DFT results

1. orthorhombic PbPtSe3 (Pnma): HSE06 calculated smallest valence-to-conduction band separation at the same k-point 0.94 eV
2. rhombohedral MnFe2TiO6 (R3): r2SCANh calculated smallest valence-to-conduction band separation at the same k-point 1.69 eV, theoretical density 5.01 g/cc, formation energy with respect to competing phases 35 meV atom⁻¹
3. tetragonal Hf3SiO8 (I-42m): HSE06 calculated smallest valence-to-conduction band separation at the same k-point 6.57 eV
4. orthorhombic Li2Si2O5 (Imm2): HSE06 calculated smallest valence-to-conduction band separation at the same k-point 6.42 eV
5. tetragonal Cs2PdI2Cl4 (I4/mmm): HSE06 calculated smallest valence-to-conduction band separation at the same k-point 1.70 eV
6. Ca2GeSe3 (Cm): HSE06 calculated smallest valence-to-conduction band separation at the same k-point 2.69 eV, calculated Eg (with SOC) 2.61 eV
7. TeSe2 (P2/c): HSE06 calculated smallest valence-to-conduction band separation at the same k-point 1.36 eV
8. tetragonal BaZn2N2 (I4_1/amd): r2SCANh calculated smallest valence-to-conduction band separation at the same k-point 1.80 eV, theoretical density 5.38 g/cc, formation energy with respect to competing phases 71 meV atom⁻¹
9. tetragonal CaSnN2 (I4_1/amd): HSE06 calculated smallest valence-to-conduction band separation at the same k-point 2.26 eV; vs lab value: CaSnN2 (R-3m): band gap 2.3 eV (UV-vis diffuse reflectance)
10. triclinic RbRuOF5 (P1): HSE06 calculated smallest valence-to-conduction band separation at the same k-point 2.27 eV
11. rhombohedral Ca2TeBr2 (R3m): HSE06+D3 calculated smallest valence-to-conduction band separation at the same k-point 3.82 eV, theoretical density 3.95 g/cc, formation energy with respect to competing phases 11 meV atom⁻¹
12. LiNbO3-type ZnTiO3 (R3c): HSEsol calculated smallest valence-to-conduction band separation at the same k-point 4.64 eV, theoretical density 5.38 g/cc, formation energy with respect to competing phases 40 meV atom⁻¹; vs lab value: ZnTiO3 (R-3): band gap 3.1 eV, density 5.16 g/cm³
13. monoclinic SiTeS (P2_1/c): HSE06 calculated smallest valence-to-conduction band separation at the same k-point 2.75 eV, calculated Eg (with SOC) 2.64 eV
14. Hf2ZrGeO8 (I-42m): HSEsol calculated smallest valence-to-conduction band separation at the same k-point 6.13 eV, theoretical density 8.48 g/cc, formation energy with respect to competing phases 13 meV atom⁻¹
15. tetragonal ZnCo3S4 (I-42m): HSE06 calculated smallest valence-to-conduction band separation at the same k-point 2.60 eV
16. orpiment (As2S3) (P21/c): HSE06 calculated smallest valence-to-conduction band separation at the same k-point 2.94 eV; vs lab value: As2S3 (phase not stated): smallest direct gap 2.9 eV (single crystal, 10 K, strong direct-transition edge, optical absorption)